| compound | space group | observed | theory | formation energy [eV per atom] |
|---|---|---|---|---|
| Au2S (gold(I) sulfide) | Pn-3m, #224 | - | rev-vdW-DF2 | -0.02 |
| Sr2Mn2O5 | Pbam, #55 | - | r2SCAN | -2.64 |
| Cu2GeTeSe2 | Cmc2_1, #36 | - | r2SCAN+rVV10 | -0.21 |
| brannerite-type zinc metavanadate | - | - | r2SCAN+U | -2.20 |
| Zr3Ni3Sb4 | I-43d, #220 | - | PBEsol | -0.73 |
| perovskite TbGaO3 | - | - | r2SCAN | -3.02 |
| Lu5Ge4 | Cmce | - | r2SCAN | -0.91 |
| Ca2PbSi3O9 | P-1 | - | r2SCAN | -2.98 |
| MnAl2Si | P6_3/mmc, #194 | - | r2SCAN | -0.18 |
| SrZrTeO6 | P312, #149 | - | r2SCAN | -2.53 |
| LaNiCuSn2 | P4/nmm | - | r2SCAN | -0.56 |
| B2 calcium oxide | - | CaO (cubic, Fm-3m): formation enthalpy = -634.9 kJ/mol (298 K) | r2SCAN | -2.74 |
| Ba7Nb4MoO20 | P3m1, #156 | - | r2SCAN+rVV10 | -3.17 |
| LiEr4Ge4 | Pnma, #62 | - | r2SCAN | -0.93 |
| Pd5Se4 | I4/m, #87 | - | r2SCAN | -0.26 |
| TbFe2Al10 | Cmcm, #63 | - | r2SCAN | -0.31 |
| ordered Ba0.8Sr0.2O | I4/m, #87 | - | HSE06 | -2.58 |
| SiTeS | C2/m, #12 | - | r2SCANh | -0.43 |
| K2Zn3GeP4 | Cm, #8 | - | r2SCAN+rVV10 | -0.43 |
| MgGe(BO3)2 | R-3, #148 | - | HSE06 | -2.36 |
| CuMg2IrO6 | P21/c | - | r2SCAN | -1.62 |
| Fe2Co2Al7 | C2/m, #12 | - | r2SCAN | -0.30 |
| Sr2Pd3Bi5 | Cmc2_1, #36 | - | r2SCAN+rVV10 | -0.56 |
| monoclinic lithium zirconate | C2/c, #15 | formation enthalpy = -3.044 eV/atom (298 K, Kubaschewski's thermochemical tables) | r2SCAN | -2.96 |
| vaterite-type gadolinium borate | C2/c, #15 | - | r2SCAN | -3.31 |
| RbRhBi3 | P21/m | - | r2SCAN+rVV10 | -0.29 |
| Fe8In2Si | C2/m, #12 | - | r2SCAN | 0.04 |
| CrNb3S6 | P6_322, #182 | - | r2SCAN | -1.32 |
| Co2Mn3O8 | Pmn2_1, #31 | - | r2SCAN+U | -1.72 |
| Sc2WC2 | C2/c, #15 | - | r2SCAN | -0.57 |
| Sc2In4O9 | P-3c1 | - | r2SCAN | -2.48 |
| SrCd2O3 | Cmcm, #63 | - | r2SCAN | -1.78 |